{"formula": "bcc V", "case": "nonmagnetic calculation", "xc": "r2SCAN meta-GGA", "cell volume per atom [Å^3/atom]": 13.3, "measured": "V (Im-3m): volume 13.73 Å³/atom (diffraction)"}
{"formula": "AgAlO2", "sg": "P63/mmc", "xc": "r2SCAN meta-GGA", "cell volume per atom [Å^3/atom]": 11.0, "measured": "volume 11.09 Å³/atom (diffraction)"}
{"formula": "La-Ni compound LaNi", "sg": "Cmcm", "xc": "r2SCAN meta-GGA", "cell volume per atom [Å^3/atom]": 22.8}
{"formula": "6H-BaFeO3", "sg": "P63/mmc", "xc": "r2SCAN+U", "cell volume per atom [Å^3/atom]": 12.8, "measured": "BaFeO3 (R3m): volume 13.08 Å³/atom (293 K, diffraction)"}
{"formula": "Sr9Cu2Cd4O14 (strontium copper cadmium oxide)", "sg": "C2/m", "xc": "HSE06 hybrid DFT", "cell volume per atom [Å^3/atom]": 17.0}
{"formula": "Ca2Sn3O8", "sg": "C2/m", "xc": "r2SCAN meta-GGA", "cell volume per atom [Å^3/atom]": 13.9}
{"formula": "As2Ca2Mg2O", "sg": "I4/mmm", "xc": "r2SCAN+rVV10", "cell volume per atom [Å^3/atom]": 18.8}
{"formula": "Cs2ZrF6", "sg": "P-3m1", "xc": "r2SCAN meta-GGA", "cell volume per atom [Å^3/atom]": 19.6, "measured": "volume 19.81 Å³/atom (diffraction)"}
{"formula": "PPr2Si", "sg": "Cmcm", "xc": "r2SCAN meta-GGA", "cell volume per atom [Å^3/atom]": 26.1}
{"formula": "Mg-Ti-Fe-Co compound MgTi4Fe3Co2", "sg": "R-3m", "case": "nonmagnetic calculation", "xc": "r2SCAN meta-GGA", "cell volume per atom [Å^3/atom]": 12.7}
{"formula": "CaGa2SnN4 (calcium gallium tin nitride)", "sg": "I-42m", "xc": "r2SCAN meta-GGA", "cell volume per atom [Å^3/atom]": 13.8}
{"formula": "Bi2CoFeO6 (bismuth cobalt iron oxide)", "sg": "Cm", "xc": "HSE06 hybrid DFT", "cell volume per atom [Å^3/atom]": 13.4}